## filled skutterudite LaRu₄Sb₁₂
DFT (r2SCAN) results
isotropic shear modulus: 56.3 GPa
polycrystalline elastic modulus E: 143 GPa
effective isotropic Poisson ratio: 0.265
elastic constant C11: 206 GPa
elastic constant C12: 48.9 GPa
elastic constant C13: 48.9 GPa
experiment: C11 = 167.6 GPa (single crystal, 77 K, ultrasound)

## cadmium(II) telluride
revPBE+D3 results
isotropic shear modulus: 11.4 GPa
polycrystalline elastic modulus E: 31.2 GPa
effective isotropic Poisson ratio: 0.373
elastic constant C11: 49.3 GPa
elastic constant C12: 36.5 GPa
elastic constant C13: 36.5 GPa
experiment: shear modulus = 14.2 GPa, Young's modulus = 38.1 GPa (literature aggregate value), Poisson's ratio = 0.41 (zincblende), C11 = 53.51 GPa (zincblende, 298 K), C12 = 36.81 GPa (zincblende, 298 K)

## C (Fd-3m)
r2SCAN0 results
isotropic shear modulus: 582 GPa
polycrystalline elastic modulus E: 1243 GPa
effective isotropic Poisson ratio: 0.0678
elastic constant C11: 1174 GPa
elastic constant C12: 132 GPa
elastic constant C13: 132 GPa
experiment: shear modulus = 530 GPa (diamond), Young's modulus = 1200 GPa (diamond, 298 K), Poisson's ratio = 0.07 (diamond, indenter), C11 = 1076 GPa (diamond, single crystal, 298 K, adiabatic), C12 = 125 GPa (diamond, 300 K)

## Na₃Li(SO₄)₂·6H₂O (R3c, No. 161)
revPBE+D3 results
isotropic shear modulus: 15.7 GPa
polycrystalline elastic modulus E: 40.5 GPa
effective isotropic Poisson ratio: 0.285
elastic constant C11: 53.8 GPa
elastic constant C12: 20.9 GPa
elastic constant C13: 19.4 GPa

## B1 lithium bromide
r2SCANh results
isotropic shear modulus: 18.4 GPa
polycrystalline elastic modulus E: 45.2 GPa
effective isotropic Poisson ratio: 0.227
elastic constant C11: 47.4 GPa
elastic constant C12: 17.7 GPa
elastic constant C13: 17.7 GPa
experiment: shear modulus = 15.06 GPa (rock salt, 295 K, Hill average of single-crystal elastic constants, ultrasonic pulse), Young's modulus = 37.67 GPa (NaCl structure, polycrystal, 298 K, Voigt-Reuss-Hill average of single-crystal constants, from single-crystal elastic constants), Poisson's ratio = 0.256 (298 K, isotropic value quoted from compiled elastic data), C11 = 39.4 GPa (300 K), C12 = 18.8 GPa (rock salt, single crystal)

## KCN (Pmmn)
RPBE results
isotropic shear modulus: 4.34 GPa
polycrystalline elastic modulus E: 11.6 GPa
effective isotropic Poisson ratio: 0.340

## scheelite calcium wolframate
RPBE results
isotropic shear modulus: 27.3 GPa
polycrystalline elastic modulus E: 71.3 GPa
effective isotropic Poisson ratio: 0.305
elastic constant C11: 110 GPa
elastic constant C12: 37.2 GPa
elastic constant C13: 40.2 GPa
experiment: shear modulus = 37.41 GPa (tetragonal, 293 K, Hill average of single-crystal elastic constants), Young's modulus = 96 GPa, Poisson's ratio = 0.299 (tetragonal, 293 K, Hill average of single-crystal elastic constants), C11 = 143.87 GPa (single crystal), C12 = 61 GPa (scheelite, single crystal, 298 K), C13 = 50.4 GPa (single crystal, 293 K)

## GdAl₂ (Fd3̄m, No. 227)
RPBE results
isotropic shear modulus: 57.8 GPa
polycrystalline elastic modulus E: 137 GPa
effective isotropic Poisson ratio: 0.182
elastic constant C11: 154 GPa
elastic constant C12: 30.3 GPa
elastic constant C13: 30.3 GPa
experiment: C11 = 169.3 GPa (4 K, measured elastic constants), C12 = 34.92 GPa (4 K, measured elastic constants)